DFT results

SrP2 (space group Pna21) | DFT-HSE06 | calculated bandgap energy 1.8 eV [measured: SrP2 (P21/c): band gap 1.3 eV (UV-vis spectroscopy)]
SnSb2Te3 (space group P-3m1, #164) | DFT-HSE06 | calculated bandgap energy 0.0 eV
two-layer pseudowollastonite (CaSiO3) (space group C2/c) | DFT-HSE06 | calculated bandgap energy 6.5 eV
lithium aluminum chloride (Li5AlCl8) (space group Cmmm, #65) | DD-r²SCANH | calculated bandgap energy 8.8 eV
ordered Mg0.25Hg0.25Zn0.5Se (space group I-42m, #121) | DFT-HSE06 | calculated bandgap energy 1.9 eV
Ba2CdS3 (space group Pnma) | DD-RSH-CAM with spin-orbit coupling | calculated bandgap energy 3.7 eV
ordered Mg0.5Hg0.5S (space group Pmn21, #31) | DFT-HSE06 | calculated bandgap energy 1.9 eV
Li2CaI4 (space group P4122) | DFT-HSE06 | calculated bandgap energy 5.1 eV
Zn4SeS3 (space group I-42m) | DFT-r2SCAN | calculated bandgap energy 2.5 eV
SrICl (space group Pnma) | DFT-HSE06 | calculated bandgap energy 5.5 eV
CuZn2GaS4 (space group I-42m) | DFT-r2SCAN | calculated bandgap energy 1.7 eV
LiCaBi intermetallic (space group Pnma, #62) | DFT-HSE06 | calculated bandgap energy 1.1 eV
delafossite AgScO2 (space group R-3m, #166) | DFT-HSE06 | calculated bandgap energy 3.5 eV [measured: optical gap 3.8 eV (powder, diffuse reflectance)]
ordered In0.5GaAl0.5O3 (space group C2/c, #15) | DFT-HSE06 | calculated bandgap energy 3.8 eV
VW intermetallic (space group Pm-3m, #221) | DFT-r2SCAN | calculated bandgap energy 0.0 eV
rhombohedral AlF3 | DFT-HSE06 | calculated bandgap energy 10.5 eV [measured: band gap 11.0 eV (approximate value)]
Pb3AsI3 (space group P21/m, #11) | DFT-HSE06 | calculated bandgap energy 0.9 eV
PbSb2O6-type SrSb2O6 (space group P-31m, #162) | DFT-HSE06 | calculated bandgap energy 4.8 eV [measured: band gap 5.0 eV (powder, optical)]
palmierite-type Ba3Nb2O8 (space group R-3m) | DFT-HSE06 | calculated bandgap energy 6.2 eV
Th2S3-type Ti2O3 | an optimally tuned hybrid | calculated bandgap energy 0.4 eV [measured: Ti2O3 (corundum, R-3c): band gap 0.1 eV (approximate, low-temperature insulating phase)]
Ba4OCl6 (space group P63mc, #186) | DFT-HSE06 | calculated bandgap energy 6.0 eV
Ag2SnTeS2 (space group Cmc21) | DFT-HSE06 | calculated bandgap energy 1.1 eV
Ba(BF4)F (space group Pmn21, #31) | DFT-HSE06 | calculated bandgap energy 10.0 eV
TiGeSi (space group Fdd2, #43) | DFT-PBEsol | calculated bandgap energy 0.0 eV
Sb4As2Se3 (space group C2/m, #12) | DFT-HSE06 | calculated bandgap energy 0.0 eV
Na2MoO4 (space group Fd-3m) | DFT-r2SCAN | calculated bandgap energy 4.9 eV [measured: optical gap 4.57 eV (absorption edge from [F(R)hv]^2 plot, UV-Vis diffuse reflectance)]
Chevrel-phase NaMo6Se8 | DFT-PBEsol | calculated bandgap energy 0.0 eV
AgPF6 (space group Fm-3m, #225) | DFT-r2SCAN | calculated bandgap energy 3.9 eV
O'3-NaNiO2 (space group C2/m, #12) | DFT-HSE06 | calculated bandgap energy 1.9 eV
orthorhombic FeSi2, start: r²SCAN | GW (G0W0 from r²SCAN) | calculated bandgap energy 1.0 eV [measured: band gap 0.86 eV (β, quasidirect)]
Cs3SbH2 (space group Pnma, #62) | DFT-r2SCAN | calculated bandgap energy 1.8 eV
BaGa2Te2Se2 (space group Cccm) | TASK | calculated bandgap energy 1.9 eV